Calculated properties

AgHg2AlSe3S (Cm) | PET-OMat-S+D3(BJ) (machine-learned potential) | lowest zone-center optical phonon frequency (negative if imaginary) 18.39 cm⁻¹
VTiSiC3 (P3m1) | vdW-DF3-opt1 | DOS within ~0.2 eV of EF 0.436 states/eV per atom
Ca2AgZn (P4/mmm) | r²SCAN+SOC | ΔEf -0.24 eV atom⁻¹
BaSr2Zn3O6 (C2) | PBEsol | directional harmonic mean hole mass ⟨1/mh*⟩⁻¹ 1.891 m₀ | G_VRH 32.15 GPa | Young's modulus (Voigt–Reuss–Hill average) 86.85 GPa | highest zone-center phonon frequency of the computed cell 621.3 cm⁻¹ | enthalpy of mixing ΔH_mix from the P3121 end members BaZnO2 and SrZnO2 0.595 meV atom⁻¹ | Poisson's ratio (Hill) 0.351
Sn2Si3C3 (Pm) | r2SCAN | DOS within ~0.2 eV of EF 0.175 states/eV per atom
Ag3As11 (Cm), -1% biaxial strain in the (001) plane | PBEsol (remark: without LO-TO splitting) | highest Γ-point phonon frequency 271 cm⁻¹
CaIn4Bi2 (C2/m) | r2SCAN | ΘD (elastic) 137.5 K
chalcopyrite MgSiN2 (I-42d), at 20 GPa | r2SCAN (remark: without LO-TO splitting) | highest Γ-point phonon frequency 970 cm⁻¹; vs expt.: MgSiN2 (wurtzite-derived orthorhombic, Pna21) at ambient pressure: highest zone-centre phonon = 1026 cm⁻¹ (powder, Raman)